Li₂NiAlO₄ (#12) (+1.5% biaxial strain in the (001) plane) was studied in SevenNet-l3i5 (machine-learned potential), where its volume equals 9 Å³ per atom.

Within GGA-PBEsol, Ba₂CuTe₃ (#174) (at 8 GPa) is found to have a volume of 34 Å³ per atom.

Within PET-MAD-S 1.6 (machine-learned potential), In₂Al₅As₇ (#119) (+3% biaxial strain in the (110) plane) is found to have a volume of 25 Å³ per atom.

TaVO₅ (#12) was studied in PET-MAD-S 1.6 (machine-learned potential), where its volume equals 16 Å³ per atom. Measurements on TaVO5 (Pnma) find a volume of 16.19 Å³/atom (diffraction).

Ti₂V₄O₉ (#165) was studied in PBE+U, where its volume equals 11 Å³ per atom.

wurtzite GaP (P63mc) (-1.5% biaxial strain in the (0001) plane) was studied in GGA-PBEsol, where its volume equals 20 Å³ per atom. When unstrained GaP (F-43m) is measured, the volume is 20.24 Å³/atom (diffraction).

trigonal tellurium was studied in PBE+D3(BJ)+SOC, where its volume equals 33 Å³ per atom. Measurements on it find a volume of 34.00 Å³/atom (diffraction).

Within GGA-PBEsol, Na2SnWO6 (R-3) (-0.75% biaxial strain in the (0001) plane) is found to have a volume of 12 Å³ per atom.

Within GGA-PBE, YFe₄Sn₄Ge₂ (#121) is found to have a volume of 18 Å³ per atom.

Within rigid-ion Morse (force field), cubic STO (-2% uniaxial strain along [110]) is found to have a volume of 12 Å³ per atom. In the lab, unstrained SrTiO3 (Pm-3m) shows a volume of 11.91 Å³/atom (diffraction).

Ge3Si2 (R-3m) (+1.2% biaxial strain in the (0001) plane) was studied in PET-OMAD-S (machine-learned potential), where its volume equals 22 Å³ per atom.

MgAg₂SiTe₄ (#39) was studied in SevenNet-0 (machine-learned potential), where its volume equals 32 Å³ per atom.

Within GGA-PBEsol, Zr3CrN4 (C2/m) (at 10 GPa) is found to have a volume of 11 Å³ per atom.

Sn8SiC (Imm2) was studied in r²SCAN+rVV10, where its volume equals 29 Å³ per atom.

Within CHGNet 0.3.0 (machine-learned potential), VW (#65) is found to have a volume of 15 Å³ per atom.

zinc telluride (#186) was studied in Stillinger-Weber (force field), where its volume equals 28 Å³ per atom. In the lab, ZnTe (F-43m) shows a volume of 28.22 Å³/atom (diffraction).